Calculated properties

When the gold nickel silicide AuNi2Si (I4/mcm, tetragonal) is calculated with GGA-PBEsol, the bulk modulus K is 188 GPa.

When ZrWNb2 (Fm-3m) is calculated with GGA-PBEsol, the volume per atom is 17.7 A^3/atom.

When the cesium magnesium tin chloride Cs2MgSnCl6 (Fm-3m, cubic) is calculated with PET-MAD-S 1.6 (machine-learned potential), the bulk modulus K is 29 GPa.

We ran GGA-PBEsol on Al3B2As5 (Imm2, orthorhombic) (in the unit cell of Ga3B2As5) and found that its lowest q = 0 optical phonon frequency ν_opt (minus sign if imaginary) is 70.98 1/cm.

We ran PBEsol+DMFT on Fe6BGe2 (P-62m, hexagonal) and found that its long-time d-shell moment in the paramagnet (maximum over sites) is 1.730 Bohr magnetons and its largest instantaneous d-shell magnetic moment is 2.256 Bohr magnetons.

When Pb6S5Se (P-3m1) is calculated with HSE, the computed min. direct gap is 0.838 eV.

We ran DFT-LDA on Sc4CB (P2/m) (remark: doubtful: it includes the strain energy of another functional's geometry) and found that its ΔH_f is -0.22 eV/atom.

When Lu2C3N6 (R32, rhombohedral) is calculated with r²SCAN, the length of lattice vector a is 6.222 Å, the lattice parameter c is 14.92 Å, the density is 4.679 g cm⁻³, the mean nearest-neighbour distance is 1.412 Å and the mean nearest-neighbour (NN) distance of lutetium for a coordination number of 6 is 2.305 Å. As measured, it has a = 6.273, c = 14.681 Å (293 K, diffraction).

We ran HSE on normal spinel magnesium aluminate and found that its computed min. direct gap is 7.192 eV.

When Cd2SiTe4 (I-42m, tetragonal) is calculated with r²SCAN+D3(BJ)-ATM, the static dielectric constant κ is 10.3.

When CaZnOTe (P6_3mc, hexagonal) (in the unit cell of SrZnOTe) is calculated with r²SCAN, the computed min. direct gap is 2.103 eV.

We ran MS0 on intermetallic SrAlAgSn2 (I-4m2, tetragonal) (remark: doubtful: it includes the strain energy of another functional's geometry) and found that its ΔH_f is -0.36 eV/atom.

We ran GGA-PBEsol on intermetallic Sc2HfPt2 (P-3m1, trigonal) and found that its resistivity ρ at 300 K is 33.0 μΩ cm.

When Ga2Al2As3P (R3m, rhombohedral) is calculated with DFT-LDA, the ΔH_f is -0.43 eV/atom.

We ran GGA-PBEsol on the strontium hafnium sulfide Sr2HfS4 (Pbam, orthorhombic) (-0.5% uniaxial deformation along [010]) and found that its energy relative to the unstrained structure is 0.093 meV per atom and its tension-positive uniaxial stress is -0.250 GPa.

When SrRuGe3 (I4mm) is calculated with GGA-PBEsol, the bulk modulus K is 90 GPa.